When PtNi3Si4 in Pm (+1.12% shear strain between [100] and [010]) is calculated with LDA, the density of states within about 0.2 eV of the Fermi level is 0.272 states/eV per atom, the energy relative to the unstrained cell is 0.619 meV/atom and the shear stress is 1.431 GPa.

When NdMn2Si2 in I4/mmm (+1% uniaxial strain along [001]) is calculated with PBEsol, the density of states within about 0.2 eV of the Fermi level is 1.538 states/eV per atom, the spin polarisation near the Fermi level is 56.93 %, the largest spin moment on one atom is 2.859 μB, the energy relative to the unstrained cell is 0.517 meV/atom and the uniaxial stress, positive in tension is 1.296 GPa. When unstrained NdMn2Si2 (I4/mmm) is measured, the ordered moment is 2.83 μB (for Nd, 1.6 K, neutron diffraction).

When Ag₃Cu₃Sn₂ in Pm (+2% (100) biaxial strain, out-of-plane dimension fixed) is calculated with PBEsol, the density of states within about 0.2 eV of the Fermi level is 0.284 states/eV per atom, the energy relative to the unstrained cell is 9.699 meV/atom and the mean in-plane stress, positive in tension is 4.540 GPa.

We ran PBE on hcp Cu in P63/mmc (started as hcp) and found that its density of states within about 0.2 eV of the Fermi level is 0.334 states/eV per atom and its mean Fermi velocity is 9.582 10⁵ m/s.

When SrCaRu2O6 in P4/mmm (at 8 GPa) is calculated with PBEsol (remark: doubtful), the density of states within about 0.2 eV of the Fermi level is 0.499 states/eV per atom and the largest spin moment on one atom is 0.836 μB.

When gamma TiAl (under an applied pressure of 6 GPa) is calculated with PBE, the density of states within about 0.2 eV of the Fermi level is 0.886 states/eV per atom, the mean Fermi velocity is 3.735 10⁵ m/s, the Drude plasma energy (mean over directions) is 4.994 eV, the Drude plasma energy (in the basal plane) is 5.162 eV, the Drude plasma energy (along c) is 4.641 eV and the resistivity times mean free path, ρλ (mean over directions) is 8.516 10⁻¹⁶ Ω m².

We ran PBE on Zr₃N₂ in R3̄c (+1.2% [0001]/[11̄00] shear strain) and found that its density of states within about 0.2 eV of the Fermi level is 0.423 states/eV per atom, its energy relative to the unstrained cell is 0.769 meV/atom and its shear stress is 1.392 GPa.

When RhNi₂ in P3̄m1 is calculated with PBEsol, the density of states within about 0.2 eV of the Fermi level is 1.610 states/eV per atom, the mean Fermi velocity is 2.754 10⁵ m/s, the spin polarisation near the Fermi level is -39.90 %, the largest spin moment on one atom is 0.735 μB, the Drude plasma energy (mean over directions) is 6.771 eV and the Drude plasma energy (in the basal plane) is 6.987 eV.

We ran PBEsol on NbZrC₂ in R3̄m and found that its density of states within about 0.2 eV of the Fermi level is 0.321 states/eV per atom and its mean Fermi velocity is 6.255 10⁵ m/s.

When Ba2CuTeO6 in I4/mmm is calculated with PBEsol, the density of states within about 0.2 eV of the Fermi level is 0.158 states/eV per atom, the shear modulus (Hill average) is 38.10 GPa, the Young's modulus (Hill average) is 101.1 GPa, the largest spin moment on one atom is 0.545 μB, the Poisson's ratio (Hill average) is 0.327 and the longitudinal speed of sound in a polycrystal is 4.597 km/s.

We ran rVV10 on NiAs-type TiAs in P6₃/mmc and found that its density of states within about 0.2 eV of the Fermi level is 0.860 states/eV per atom and its mean Fermi velocity is 2.549 10⁵ m/s.

When SnWSe₄ in P3m1 (under an applied pressure of 4 GPa) is calculated with PBE, the density of states within about 0.2 eV of the Fermi level is 0.255 states/eV per atom.